Calculated properties

Within DFT-PBEsol, In6P2As3Sb in P3m1 is found to have an enthalpy of formation of -0.04 eV per atom.
Within r2SCAN+D3(BJ), ordered Hf0.8Zr0.2S0.4Se1.6 in P3m1 is found to have an enthalpy of formation of -1.62 eV per atom.
RuWP2Br2 in P-6m2 was studied in rev-vdW-DF2, where its enthalpy of formation equals 0.17 eV per atom.
Within MACE-MPA-0 (machine-learned potential), the niobium rhenium boride NbReB in Fmmm is found to have an enthalpy of formation of -0.41 eV per atom.
Bi3TeSe2 in P-3m1 was studied in PBE+D3(BJ), where its enthalpy of formation equals -0.27 eV per atom.
kesterite SnHgCu2S4 was studied in PBE+D3 (remark: doubtful: it includes the strain energy of another functional's geometry), where its enthalpy of formation equals -0.35 eV per atom.
PtZrS2Se2 in C2/m was studied in DFT-PBE (remark: doubtful: it includes the strain energy of another functional's geometry), where its enthalpy of formation equals -0.84 eV per atom.
the barium sulfide BaS in P6_3/mmc (started as NiAs type) was studied in DFT-PBE, where its enthalpy of formation equals -2.01 eV per atom. As measured, BaS (Fm-3m) has a formation enthalpy of -460 kJ/mol (298 K, tabulated standard enthalpy).
Within DFT-PBE, W2HfCN2 in I4/mmm is found to have an enthalpy of formation of -0.30 eV per atom.
Within MS2, In3BP4 in P-43m is found to have an enthalpy of formation of -0.09 eV per atom.
the yttrium indium aluminum nitride YInAl2N4 in Cm was studied in DFT-PBE, where its enthalpy of formation equals -0.73 eV per atom.
FePt3Ni2 intermetallic in Pmmm was studied in WC (remark: doubtful: it includes the strain energy of another functional's geometry), where its enthalpy of formation equals -0.13 eV per atom.
NbV3S4Se4 in P-6m2 was studied in DFT-PBE (remark: doubtful: it includes the strain energy of another functional's geometry), where its enthalpy of formation equals -0.87 eV per atom.
Within DFT-PBE, the lithium cobalt boride LiCo6B4 in P-6m2 is found to have an enthalpy of formation of -0.18 eV per atom.
Within MS2, the tantalum iron boride TaFeB in P-62m (remark: doubtful: it includes the strain energy of another functional's geometry) is found to have an enthalpy of formation of -0.55 eV per atom.
Within DFT-r2SCAN, ordered Ge0.125Si0.875 in Cm (started as P1) (remark: doubtful: it includes the strain energy of another functional's geometry) is found to have an enthalpy of formation of 0.01 eV per atom.